Simulation summary

When ordered W0.5Mo0.5N [P-6m2, hexagonal] (+1.8% shear strain between [11-20] and [0001]) is calculated with GGA-PBEsol, the density of states within about 0.2 eV of the Fermi level is 0.445 states/eV per atom.
When A15 Zr3Au [Pm-3n, cubic] is calculated with EAM (force field), the volume is 23 Å³ per atom. Measurements on it find a volume of 20.64 Å³/atom (diffraction).